When BaAl(BO3)F2 [P-62c] is calculated with DFT-r2SCAN, the volume per atom is 12.1 Å³ per atom. Measurements on BaAl(BO3)F2 (P63/m) find a volume of 12.12 Å³/atom (diffraction).
When CuPdTe3 [P4/nmm] is calculated with r2SCAN+rVV10, the volume per atom is 23.9 Å³ per atom.
When Ag4WO5 [P42_12] is calculated with DFT-HSE06, the volume per atom is 15.6 Å³ per atom.
We ran r2SCAN+rVV10 on C3Sb5As [P-3] and found that its volume per atom is 22.6 Å³ per atom.
We ran r2SCAN+rVV10 on Mn2VS4 [P-1] and found that its volume per atom is 17.4 Å³ per atom.
We ran DFT-r2SCAN on Ta2RuAu [Pmma] and found that its volume per atom is 16.6 Å³ per atom.
When Ag2MoS4 [I-42m] is calculated with DFT-r2SCAN, the volume per atom is 25.0 Å³ per atom.
We ran r2SCAN+rVV10 on Bi2ZnFeTe5 [P2/m] and found that its volume per atom is 32.0 Å³ per atom.